First-principles data

GeBr2 in R-3m
functional: r2SCAN
volume per atom: 30.9 A^3/atom
experiment: GeBr2 (P21/c): volume = 30.49 Å³/atom (diffraction)

CsRbGa2TaO5(AsO4) in P21
functional: r2SCAN
volume per atom: 16.0 A^3/atom

orthorhombic ZnGa2HfN4 in Pmn21
functional: r2SCAN
volume per atom: 12.4 A^3/atom

orthorhombic Re3H in Immm
functional: rev-vdW-DF2
volume per atom: 11.6 A^3/atom

orthorhombic TiSnO4 in Pmma
functional: r2SCAN+U
volume per atom: 12.6 A^3/atom

monoclinic LuBN2 in P21
functional: r2SCAN
volume per atom: 11.2 A^3/atom

zinc blende TlP
functional: HSE06+D3
volume per atom: 26.2 A^3/atom

Ti5B4C3 in R-3m
functional: r2SCAN
volume per atom: 9.4 A^3/atom